Simulation summary

Calculations on WSTe [P-6m2, hexagonal] with PBE+D3(BJ) yield an a-axis lattice constant of 3.313 Å, a c of 12.97 Å, a density of 9.252 g/cc and a mean nearest-neighbour distance of 2.572 Å.
With LDA, we obtain for cubic K2TeCl6 [Fm-3m] (at 4 GPa) a reciprocal of the direction-averaged inverse hole effective mass of 1.259 m_0.
Calculations on TaNb3 [Fm-3m] (-1% biaxial strain in the (001) plane) with PET-OMAD-S (machine-learned potential) yield an elastic strain energy of 1.534 meV per atom and a half-trace of the in-plane stress tensor (compression negative) of -1.444 GPa.
Calculations on TiO2 [Fd-3m] (+2.4% biaxial strain in the (001) plane, other dimensions held) with PBEsol yield a mean nearest-neighbour distance of 1.836 Å, a shortest center-to-vertex distance in the O coordination polyhedron of 1.836 Å and a distance from oxygen to the furthest atom in its first coordination sphere of 1.836 Å.
Calculations on InGaS2 [P-6m2] with optB86b-vdW yield an E_f of -0.66 eV atom⁻¹.
With MACE-MPA-0 (machine-learned potential), we obtain for TiSn2SiO8 [Cmm2, orthorhombic] a shear modulus (VRH average) of 111.8 GPa, a VRH Young's modulus of 282.6 GPa, a Poisson's ratio from the Hill-averaged bulk and shear moduli of 0.264, a longitudinal wave speed c_L in a polycrystal of 7.859 km s⁻¹, an aggregate shear-wave velocity V_S of 4.448 km s⁻¹ and a Debye temperature from elastic constants of 666.1 K.
With PET-OMat-S (machine-learned potential), we obtain for ordered Sn0.125Si0.875 [Amm2, orthorhombic] (at 1.5 GPa) a cell volume per atom of 21.7 Å³/atom.
With r2SCAN, we obtain for InAl5N6 [Cm, monoclinic] (+1.2% biaxial strain in the (100) plane) (remark: doubtful) a reciprocal of the direction-averaged inverse hole effective mass of 1.088 m_0.
With PBE, we obtain for iron metagermanate [C2/c, monoclinic] (+3% biaxial strain in the (001) plane, other dimensions held) a near-Fermi-level density of states (DOS, window half-width ≈ 0.4 eV) of 0.188 states/eV per atom, a spin polarization P close to the Fermi level of -96.67 %, a largest atomic spin magnetic moment of 3.344 μ_B, an elastic strain energy of 10.24 meV per atom and a half-trace of the in-plane stress tensor (compression negative) of 3.775 GPa.
With r2SCAN, we obtain for Fe2CoNi [P4/mmm, tetragonal] a magnetic moment per atom of 2.11 μB per atom.
With LDA, we obtain for 2H-WSe2 [P63/mmc] (+0.8% biaxial strain in the (0001) plane) a cell volume per atom of 19.7 Å³/atom. Measurements on unstrained WSe2 (P63/mmc) find a volume of 20.15 Å³/atom (diffraction).
With PBE0@PBE, we obtain for an atomically thin sheet of Bi3AsSe6 (+1.2% uniaxial strain along a shortest lattice vector) (remark: doubtful) an ionisation energy of 6.52 eV.